- GeNbTi (I4/mmm): r²SCAN crystallographic density Dx 6.964 g/cm3, average distance from each atom to its closest neighbor 2.626 Å, lattice parameter along the a axis 3.774 Å, lattice parameter c 14.29 Å, smallest separation between any niobium atom and another atom 2.668 Å
- ordered In0.5Al0.5Sb (P-4m2): DD-RSH-CAM calculated band gap 0.89 eV
- CNb2Sb MAX phase (P6_3/mmc): SevenNet-l3i5 (machine-learned potential) E_f -0.45 eV/atom
- B2NRh2Sr (I4/mmm): SevenNet-0 (machine-learned potential) volume per atom 13.0 Å3/atom
- Hg2MnS2Se2Zn (Cm): r²SCAN (remark: not the ground state) E_f -0.59 eV/atom
- Ba2SnO4 (Fddd): AM05 volume per atom 20.4 Å3/atom; vs observed: Ba2SnO4 (I4/mmm): volume 16.17 Å³/atom (diffraction)
- CaF6He2Ti (Fm-3m), using the CaHe2ZrF6 cell parameters: PBEsol+U calculated band gap 4.82 eV
- Mo2RuCu (P4mm): PET-OMAD-S (machine-learned potential) stiffness matrix element C44 46.87 GPa, Hill-averaged Poisson ratio 0.401, isotropic aggregate VP 5.533 km/s, transverse sound velocity vt of the polycrystalline aggregate 2.251 km/s, elastic Debye temperature θD 315.2 K
- KAl2NbO6 (C2/m): vdW-DF3-opt1 (remark: doubtful) mh* (harmonic average over directions) 1.654 m0
- PbCr2I6 (C2/m): PBEsol+DMFT long-time d-shell moment in the paramagnet (maximum over sites) 4.042 μB, largest instantaneous d-shell magnetic moment 4.101 μB
- H6Mg2Sr (P-31m), -2.25% equibiaxial strain in (11-20): rSCAN calculated band gap 3.36 eV
- InRh2Ti (P4/mmm): GGA-PBEsol volume per atom 15.4 Å3/atom
- C3SiTiV (P3m1), at a pressure of 3 GPa: r²SCAN density of states within about 0.2 eV of the Fermi energy 0.394 states/eV per atom
- Mg3ZnO (Pm-3m): SevenNet-0 (machine-learned potential) shear modulus (VRH average) 54.28 GPa, modulus of elasticity (Hill average) 125.5 GPa, stiffness matrix element C11 159.3 GPa, stiffness matrix element C12 11.63 GPa, stiffness matrix element C44 44.10 GPa, Hill-averaged Poisson ratio 0.156
- Mg2O3Zn (P-6m2), +2% equibiaxial strain in (0001): PET-OMAD-S (machine-learned potential) volume per atom 11.4 Å3/atom
- ordered Sr0.5Ca0.5CdSn (P3m1): HSE06 calculated band gap 0.00 eV